Calculated properties

With PET-MAD-S 1.6 (machine-learned potential), we obtain for MgRhZn (P-62m) an atomic volume of 15.9 Å³/atom.
With PBEsol, we obtain for Cd2GeSiAs4 (I-42m) an atomic volume of 24.5 Å³/atom.
With SOGGA, we obtain for Ni3Zn2Al (Cmmm) an atomic volume of 11.5 Å³/atom.
Calculations on MoSTe (P-6m2) with vdW-DF3-opt2 yield an atomic volume of 21.3 Å³/atom.
With r²SCAN+rVV10, we obtain for Rb4SnPbAs4 (I222) an atomic volume of 36.8 Å³/atom.
With r2SCAN, we obtain for CdHf3N4 (Pm-3m) an atomic volume of 12.0 Å³/atom.
With rVV10, we obtain for ZrS2 (R-3m) an atomic volume of 23.3 Å³/atom.
Calculations on TaNb3As2P2 (Cm) with N12 yield an atomic volume of 15.9 Å³/atom.
Calculations on MgCd3Te4 (Amm2) with r2SCAN yield an atomic volume of 34.9 Å³/atom.
With LDA, we obtain for Li2CaOSe (P4/mmm) an atomic volume of 14.6 Å³/atom.
Calculations on HfZrTiSe6 (P312) (at 0.5 GPa) with r²SCAN+D3(BJ) yield an atomic volume of 23.9 Å³/atom.
With PBEsol, we obtain for Zr4Al7B (P-6m2) an atomic volume of 16.9 Å³/atom.
Calculations on CdRh2In (Fm-3m) with PBEsol yield an atomic volume of 16.0 Å³/atom.
With TM, we obtain for ZrRh2 (Fd-3m) an atomic volume of 16.3 Å³/atom.
With SevenNet-0+D3(BJ) (machine-learned potential), we obtain for Sr2ScNbO6 (R-3) an atomic volume of 13.3 Å³/atom.
Calculations on HfPd3 (Pm-3m) with MACE-MPA-0 (machine-learned potential) yield an atomic volume of 16.1 Å³/atom. As measured, HfPd3 (P63/mmc) has a volume of 15.57 Å³/atom (diffraction).
Calculations on AgPbBr3 (Pm) (biaxially strained by -1.2% in the (001) plane) with PBEsol (remark: doubtful: two programs disagree under PBEsol) yield an atomic volume of 35.4 Å³/atom.
With r²SCAN+D3(BJ), we obtain for Sr2SCl2 (R-3m) an atomic volume of 29.6 Å³/atom.
Calculations on epsilon-Bi2O3 (Pccn) with HSE06 yield an atomic volume of 19.2 Å³/atom. Experimentally, Bi2O3 (Pccn) has a volume of 17.62 Å³/atom (293 K, diffraction).
With LDA, we obtain for Ru2Si (Fm-3m) (12 GPa) an atomic volume of 13.5 Å³/atom.
Calculations on hexagonal GaTe (P6_3/mmc) with r²SCAN+D3(BJ) yield an atomic volume of 30.3 Å³/atom. In experiments on GaTe (C2/m), the volume is 29.94 Å³/atom (diffraction).
With r²SCAN+rVV10, we obtain for hexagonal Pd2Si an atomic volume of 14.0 Å³/atom. Measurements on Pd2Si (P-62m) find a volume of 13.94 Å³/atom (diffraction).
With r²SCAN+rVV10, we obtain for C15 LaCo2 an atomic volume of 16.1 Å³/atom.
With OFR2, we obtain for Ti2FeH2 (I4/mmm) an atomic volume of 9.2 Å³/atom.